[HSE06] Mg2Zn2S3Se (R3m, No. 160), copper on the zinc site (next to 4 S), site fraction 1/8: theoretical largest spacing between adjacent energy levels near the Fermi level = 2.060 eV, theoretical energy gap between occupied and unoccupied states = 0.910 eV, total spin moment per cell = 1 μ_B, maximum local spin moment = 0.538 μ_B
[HLE16] AgNb3O8 (Cm, No. 8), arsenic on the oxygen site (site 7 of 8), site fraction 1/24: theoretical largest spacing between adjacent energy levels near the Fermi level = 0.861 eV, theoretical energy gap between occupied and unoccupied states = 0.000 eV
[LAK] La4MnOS6 (P63mc, No. 186), neutral sulfur vacancy (3-fold site), cell size N_atoms = 24 (remark: not the ground state): theoretical largest spacing between adjacent energy levels near the Fermi level = 1.570 eV, theoretical energy gap between occupied and unoccupied states = 0.208 eV
[B3PW91] GeSi3 (P-4m2), Sn substituting for Si (site 3 of 4), 1 in 24: theoretical largest spacing between adjacent energy levels near the Fermi level = 1.478 eV, theoretical energy gap between occupied and unoccupied states = 1.478 eV
[r2SCAN+rVV10] NiTeO4 (Imma), neutral Li interstitial, 24-atom cell (remark: not the ground state; doubtful: the moment doesn't fit the electron count, so bands are partly filled on this k-mesh): theoretical largest spacing between adjacent energy levels near the Fermi level = 0.708 eV, theoretical energy gap between occupied and unoccupied states = 0.000 eV
[HSE06] MgZn2O3 (C2221): theoretical largest spacing between adjacent energy levels near the Fermi level = 3.268 eV, theoretical energy gap between occupied and unoccupied states = 3.268 eV [observed: MgZn2O3 (alloy, P63mc): band gap 3.99 eV (film, optical transmission)]
[r2SCANh] reidite (ZrSiO4): theoretical largest spacing between adjacent energy levels near the Fermi level = 5.723 eV, theoretical energy gap between occupied and unoccupied states = 5.723 eV [observed: ZrSiO4 (amorphous): band gap 6.0 eV]
[r2SCAN+D4] La3CdAlS7 (P63, No. 173): theoretical largest spacing between adjacent energy levels near the Fermi level = 2.788 eV, theoretical energy gap between occupied and unoccupied states = 2.788 eV
[HISS+SOC] tetragonal BaTiO3 (P4mm), Sr substituting for Ba, 1 in 8: theoretical largest spacing between adjacent energy levels near the Fermi level = 4.115 eV, theoretical energy gap between occupied and unoccupied states = 4.115 eV [observed: undoped BaTiO3 (tetragonal, P4mm): band gap 3.3 eV]
[DD-r2SCANH] Ag2Te3Mo3O16 (C2, No. 5): theoretical largest spacing between adjacent energy levels near the Fermi level = 3.834 eV, theoretical energy gap between occupied and unoccupied states = 3.834 eV [observed: band gap 2.85 eV]
[r2SCAN] PdF4, platinum on the palladium site in a sheet, site fraction 1/4: theoretical largest spacing between adjacent energy levels near the Fermi level = 0.742 eV, theoretical energy gap between occupied and unoccupied states = 0.092 eV
[mTASK] MgAl2O4 (I41/amd, No. 141), germanium on the magnesium site, site fraction 1/4: theoretical largest spacing between adjacent energy levels near the Fermi level = 3.768 eV, theoretical energy gap between occupied and unoccupied states = 3.768 eV